Simulation summary

PbI₂, sheet | r²SCAN | m_e*: 0.29 m₀
Sr₃Zr₃In₂C₂ [P-4m2, #115] | r²SCAN | a: 4.877 angstrom | c: 10.04 angstrom | density: 5.494 g cm⁻³ | average nearest-neighbour interatomic distance: 2.595 angstrom
olivine LiFeAsO₄ | GGA-PBEsol (remark: not the ground state) | total magnetic moment per atom: 0.57 μB/atom
Mo₂SSe₂Te [P3m1, #156] | rev-vdW-DF2 | m_e*: 0.69 m₀
Bi2S3 [R-3m] | GGA-PBEsol | computed energy band gap: 0.00 eV [observed: Bi2S3 (phase not stated): band gap 1.3 eV (direct, approximate)]
Li₄Zn₂PbSn [R-3m, #166] | GGA-PBE | ΔH_f: -0.24 eV per atom
GeO₂ [P6₃/mmc, #194] | GGA-PBE | volume per atom: 21.4 A^3/atom [observed: GeO2 (P42/mnm): volume 9.22 Å³/atom (diffraction)]
CuPt₇ [Fm-3m, #225], under uniaxial strain of -1% in the [110] direction | PET-OMAD-S (machine-learned potential) | volume per atom: 14.6 A^3/atom [observed: unstrained CuPt7 (Fm-3m): volume 14.77 Å³/atom (diffraction)]